Simulation summary

hexagonal Mg3Pt2PdGa3 (P-62m, #189) | GGA-PBEsol | computed band-gap energy 0.00 eV
rhombohedral BeHgZn3S5 (R3m, #160) | GGA-PBEsol | direction-averaged hole mass m_h (harmonic mean) 0.512 m_0
tetragonal TiRh2Cu (P4/mmm, #123) | GGA-PBEsol | lowest Γ-point phonon frequency excluding acoustic modes (imaginary reported as negative) 154.8 cm^-1 | phonon-limited basal-plane resistivity at room temperature 26.28 uOhm cm | phonon-limited electrical resistivity ρ_c at room temperature 45.19 uOhm cm | EPC constant λ 0.424 | 300 K electron mean free path 4.052 nm
tetragonal LaLuCu2O2S2 (P4mm, #99) | r²SCAN (remark: without LO-TO splitting) | highest Γ-point phonon frequency 516 cm^-1
TaW2Ti (C2/m) | SevenNet-l3i5 (machine-learned potential) (remark: without LO-TO splitting) | highest Γ-point phonon frequency 236 cm^-1
monoclinic Au3NbSeS2Te (Cm, #8) | PET-OMat-S+D3(BJ) (machine-learned potential) | V/N 26.4 Å3/atom
trigonal Ga6NP2As3 (P3m1, #156) | HSE | computed band-gap energy 0.00 eV
NbTaGe (Fmmm) | r²SCAN | DOS near E_F (about ±0.4 eV) 0.511 states/eV per atom | highest Γ-point phonon frequency of the simulation cell 273.8 cm^-1
rock-salt vanadium carbide (Fm-3m, #225) | HISS | V/N 8.5 Å3/atom; vs experiment: volume 9.14 Å³/atom (diffraction)
trigonal Sb4Se4BrCl3 (P3m1, #156) | HSE06+D3 | highest Γ-point phonon frequency of the simulation cell 228.8 cm^-1 | E_mix (ref. SbSeCl and SbSeBr, both P3m1) 0.446 meV atom⁻¹
monoclinic W7Cu (C2/m, #12), fixed W7Ag cell | r²SCAN | EPC constant λ 0.303 | 300 K electron mean free path 9.900 nm
tetragonal ZnInAlS4 (I-4, #82) | r²SCAN | V/N 22.4 Å3/atom
KTlI2 (R3m) | SevenNet-l3i5 (machine-learned potential) | V/N 45.7 Å3/atom
LaCuO3 (R-3c) | DFT-LDA | enthalpy of formation -2.30 eV atom⁻¹
tetragonal InAl2P3 (I-4m2, #119), at 2 GPa | GGA-PBEsol | computed minimum vertical band gap 1.651 eV
hexagonal TiAg2Ga (P6_3/mmc, #194) | SevenNet-l3i5 (machine-learned potential) (remark: without LO-TO splitting) | highest Γ-point phonon frequency 199 cm^-1
orthorhombic CaO3 (Aea2, #41), biaxially strained by +1% in the (001) plane | r²SCAN | static relative permittivity 9.1
Hf3SnO8 (I-42m) | r²SCAN | computed minimum vertical band gap 4.549 eV
tetragonal Al3AsSb2 (I-4m2, #119), -3.6% equibiaxial strain in (001), other strain components zero | r²SCAN | computed minimum vertical band gap 1.305 eV
hexagonal KScO2 (P6_3/mmc, #194) | GGA-PBEsol | enthalpy of formation -2.84 eV atom⁻¹
cubic RuRhAl2 (Fm-3m, #225) | GGA-PBEsol | EPC constant λ 0.113 | 300 K electron mean free path 39.76 nm
rhombohedral HgZn3SeTe3 (R3m, #160) | GGA-PBEsol | V/N 28.0 Å3/atom
orthorhombic ordered GaP0.2As0.8 (Imm2, #44) | r²SCAN | V/N 22.2 Å3/atom
trigonal PtCu2Al2 (P3m1, #156) | PET-MAD-S 1.6 (machine-learned potential) | elastic modulus C44 41.88 GPa | ν_H 0.321 | polycrystalline longitudinal sound velocity 4.824 km s⁻¹ | polycrystalline shear wave velocity 2.478 km s⁻¹ | Debye characteristic temperature from elastic data 337.4 K
rhombohedral ordered Mg0.75Zn0.25O (R-3m, #166), +1.6% uniaxial strain parallel to [1-100] | rigid-ion Morse (force field) | energy difference ΔE with respect to the unstrained lattice 1.909 meV atom⁻¹ | applied uniaxial stress (σ > 0 for tension) 4.038 GPa
rhombohedral Zr2BiSb (R3m, #160), -2.25% strain along [0001], no Poisson relaxation | PET-MAD-S 1.6 (machine-learned potential) | lowest Γ-point phonon frequency excluding acoustic modes (imaginary reported as negative) 112.7 cm^-1
tetragonal In3PTe2 (I4/mmm, #139) | WC | DOS near E_F (about ±0.2 eV) 0.271 states/eV per atom
RbCdIrH6 (F-43m) | GGA-PBEsol | lowest Γ-point phonon frequency excluding acoustic modes (imaginary reported as negative) -38.24 cm^-1 | average ε_∞ 5.419 | directionally averaged long-wavelength refractive index 2.328 | birefringence (n_e − n_o) 0.000
monoclinic Ba3HfTi2P6 (C2/m, #12) | HSE | V/N 23.2 Å3/atom
tetragonal Zr3RuPt2 (P4/mmm, #123) | PBEsol+DMFT | largest long-lived d-shell local moment in the paramagnetic state 0.050 μB | maximum instantaneous local moment of a d shell 1.480 μB | mass enhancement factor 1.024
cubic Lu2PtPd (Fm-3m, #225) | GGA-PBEsol | ν_H 0.342 | polycrystalline longitudinal sound velocity 3.631 km s⁻¹ | polycrystalline shear wave velocity 1.779 km s⁻¹ | Debye characteristic temperature from elastic data 221.3 K
monoclinic ordered Si0.5Sn0.5O2 (P2_1/c, #14) | TM | V/N 9.9 Å3/atom